First-principles data

## ZnPbTe2 [P3m1]
r2SCAN+rVV10 results
static ε_r: 19.8

## VKBr6 [C2/c]
r2SCAN+rVV10 results
static ε_r: 43.4

## HfCuTlSe3 [Cmcm]
r2SCAN+rVV10 results
static ε_r: 38.8

## HgLiB3O6 [P-1]
DFT-HSE06 results
static ε_r: 4.4

## B2O3 [P32]
DFT-PBEsol results
static ε_r: 6.5
experiment: B2O3 (amorphous): static permittivity = 3.2 (trace sodium oxide impurity)

## SnP2S6 [C2]
r2SCAN+rVV10 results
static ε_r: 9.7

## gallium(III) sulfide [Cmc21]
r2SCAN+rVV10 results
static ε_r: 10.0
experiment: Ga2S3 (γ, F-43m): static permittivity = 7.5 (298 K, infrared reflectivity)

## YInO3 [R3c]
DFT-r2SCAN results
static ε_r: 13.5
experiment: YInO3 (P63cm): static permittivity = 10 (295 K, impedance spectroscopy)

## ScZn2KTe4 [C2/m]
DFT-r2SCAN results
static ε_r: 15.1

## MoBiK5O4 [P21]
DFT-r2SCAN results
static ε_r: 10.7

## magnesium boron nitride [P-6m2]
r2SCAN+rVV10 results
static ε_r: 8.7

## NaKSe3 [Cmc21]
r2SCAN+rVV10 results
static ε_r: 11.8

## ScCuS2 [P3m1]
DFT-r2SCAN results
static ε_r: 18.1

## KHClF [Ima2]
DFT-r2SCAN results
static ε_r: 6.6

## magnesium tungstate [I41/a]
DFT-r2SCAN results
static ε_r: 18.7
experiment: MgWO4 (P2/c): static permittivity = 18 (298 K, eps11 component, 5-500 kHz)

## Na2SbAsF12 [R-3]
DFT-r2SCAN results
static ε_r: 3.6

## Pb2Cs2Si4O11 [C2]
DFT-r2SCAN results
static ε_r: 7.4

## MgNa2SiS4 [Pc]
DFT-r2SCAN results
static ε_r: 6.3

## WAl6Sr4O16 [I-4]
DFT-r2SCAN results
static ε_r: 7.9

## AcH3F6 [Pm-3]
DFT-HSE06 results
static ε_r: 22.2

## MoTe4Br [P-1]
r2SCAN+rVV10 results
static ε_r: 18.7

## HfNBr [Pmmn]
r2SCAN+D4 results
static ε_r: 14.2

## TiHf6Ba7O21 [R-3]
DFT-r2SCAN results
static ε_r: 56.5

## WNa4O5 [P-1]
DFT-HSE06 results
static ε_r: 13.3

## MoBiLuO6 [Pca21]
DFT-r2SCAN results
static ε_r: 21.4

## Nb2O7Te [P212121]
r2SCAN+D4 results
static ε_r: 24.7

## ordered Rb0.5Li0.5Cl [Cmcm]
r2SCAN+rVV10 results
static ε_r: 7.8

## SrHgAs2O7 [P-1]
DFT-r2SCAN results
static ε_r: 10.9

## rhombohedral cesium germanium trichloride [R3m]
DFT-r2SCAN results
static ε_r: 10.8

## BeCN2 [Cmc21]
DFT-r2SCAN results
static ε_r: 9.1

## Bi2S3 [R-3m]
r2SCAN+D4 results
static ε_r: 56.0
experiment: Bi2S3 (Pnma): static permittivity = 100 (single crystal)

## BaNaP [P-62m]
r2SCAN+rVV10 results
static ε_r: 17.5